First-principles data

formula  space group  system  functional  remark  result  measured
titanium orthosilicate  I4̄  -  DFT-PBEsol  -  cell volume per atom 20 Å^3/atom  -
AlGeW₄  I422  -  hybrid DFT (HSE06)  without LO-TO splitting  ω_max(Γ) 480 cm^-1  -
cubic trisilicon tetranitride  -  +1.8% shear, axes [001] and [110]  DFT (r2SCAN)  without LO-TO splitting  ω_max(Γ) 982 cm^-1  unstrained Si3N4 (P63/m): highest zone-centre phonon 1047 cm⁻¹ (Raman)
ordered Ti₂Ta₀.₅Nb₀.₅Mo₃  Cm  -  AM05  doubtful: it includes the strain energy of another functional's geometry  ΔHf -0.1 eV per atom  -
GaLaPd₂  P6₃/mmc  -  DFT-PBEsol  -  electron-phonon resistivity at 300 K 20 μΩ cm  -
AlCu₃Y₂  Cm  -  DFT (r2SCAN)  -  ΔHf -0.3 eV per atom  -
ordered Zr₀.₇₅Ti₀.₂₅O₂  P4̄3m  +1.6% (001) biaxial strain  DFT-PBEsol  -  cell volume per atom 11 Å^3/atom  -
As₂BrCClSr₂  Cm  -0.5% [010] uniaxial strain  DFT (r2SCAN)  -  cell volume per atom 30 Å^3/atom  -
half-Heusler PbPtZr  -  cell parameters taken from ZrPtSn  DFT (r2SCAN)  -  average distance from each atom to its closest neighbor 2.762 Å; average Pb-site bond length (4 nearest neighbors) 2.762 Å  -
BiS₃Sb  Pmn2₁  -  rVV10  -  ΔHf -0.4 eV per atom  -
ZrSc7Sb4  I-42m  -  DFT-PBEsol  -  ΔHf -0.8 eV per atom  -
HfPd₂Sn  Fm3̄m  cell parameters taken from LiPd₂Sn  BEEF-vdW  -  electronic DOS in a window of about ±0.2 eV centered on the Fermi energy 0.378 states/eV per atom; mean Fermi velocity ⟨vF⟩ 5.240 10⁵ m/s  -
AgTaCu2  P-6m2  -  DFT-PBEsol  -  cell volume per atom 15 Å^3/atom  -
ordered Cd₀.₆Zn₀.₄Se₀.₂S₀.₆Te₀.₂  Cm  -  hybrid DFT (HSE06)  -  calculated E_gap 1.3 eV  -
TiSn2S3Se3  P3m1  -  rVV10  -  ΔHf -0.6 eV per atom  -
As₄BeGeMnSi  I4̄  -  SevenNet-0 (machine-learned potential)  -  cell volume per atom 21 Å^3/atom  -
wurtzite BeS  P63mc  at 3 GPa  DFT (r2SCAN)  -  cell volume per atom 14 Å^3/atom  -
ordered Zr₀.₂₅Ti₀.₇₅Si  Cm  +2% [100] uniaxial strain  DFT (r2SCAN)  without LO-TO splitting  ω_max(Γ) 466 cm^-1  -
CsRbSe  P4/nmm  -  DFT-PBEsol  without LO-TO splitting  ω_max(Γ) 115 cm^-1  -
C₄NbTiW₂  Cmm2  -  HSE12s+SOC  -  calculated E_gap 0.0 eV  -
Al₃NbTi₂  P6̄m2  -  DFT-PBEsol  -  electronic DOS in a window of about ±0.2 eV centered on the Fermi energy 1.102 states/eV per atom; polarization-averaged intraband plasma energy 4.247 eV; ħω_p,ab 4.933 eV; Drude plasma energy ħω_p along the c axis 2.332 eV; ρ × λ (directional average) 9.134 10⁻¹⁶ Ω m²; in-plane ρλ product 7.022 10⁻¹⁶ Ω m²  -
K₃La₂Te₆Y  C2/m  -  DFT-PBEsol  -  speed of sound (shear waves, polycrystal) 1.848 km/s; θD from elastic constants 184.2 K; direction-averaged hole mass mh (harmonic mean) 0.410 m_e  -
ordered Cd₀.₂₅Zn₀.₇₅S₀.₆₂₅Se₀.₃₇₅  P3m1  -  PET-OMat-S (machine-learned potential)  without LO-TO splitting  ω_max(Γ) 319 cm^-1  -
MgZrIrIn  F-43m  -1.5% biaxial strain in the (001) plane  optB88-vdW  -  calculated minimum direct energy gap 1.221 eV  -